Simulation summary

formula; symmetry; method; remark; magnetic moment [μB per atom]; experiment
UAsSe; P4/nmm, tetragonal; r²SCAN+rVV10; the magnetic order is undecided; 0.9; saturation moment per atom = 0.43 μB (4.2 K, spontaneous moment from easy-axis magnetisation)
In2VI4; Pbam; PBE; -; 0.4; -